Calculated properties

WC run on AuVHf2 (P4/mmm) finished: average Fermi velocity = 3.172 10⁵ m/s
PBEsol run on RhAuS2 (R-3m) finished: B0 = 121 GPa
optB88-vdW run on PdLi5 (P-62m) finished: B0 = 30 GPa
PBEsol run on AuAgTa10 (C2/m) finished: density of states within about 0.4 eV of the Fermi energy = 0.940 states/eV per atom
MACE-MPA-0 (machine-learned potential) run on AlCr3 (Pm-3n) finished: average volume per atom = 12.3 Å³/atom
PBEsol run on NiCu2W (Pmmm) finished: B0 = 222 GPa
PET-MAD-S 1.6 (machine-learned potential) run on HZO (P-4m2) finished: average volume per atom = 11.2 Å³/atom
PBEsol run on AuYSrS3 (Cmcm) (remark: without LO-TO splitting) finished: maximum zone-center phonon frequency (no LO-TO splitting) = 304 cm-1
r2SCAN run on rubidium hexafluorotantalate (Fm-3m) finished: average volume per atom = 26.3 Å³/atom
HSE06 run on Ba4As2ClBr (P2/m) (remark: doubtful) finished: harmonic mean of the directional hole effective masses = 1.300 m₀
HSE12s run on CdZn2Pd3Mg3Ba3 (Cm) finished: average volume per atom = 27.8 Å³/atom
PBEsol run on layered LCO, +1.2% uniaxial strain along [1-100] (remark: without LO-TO splitting) finished: maximum zone-center phonon frequency (no LO-TO splitting) = 581 cm-1; vs expt.: unstrained LiCoO2 (rhombohedral layered, R-3m): highest zone-centre phonon 595 cm⁻¹ (Raman spectroscopy)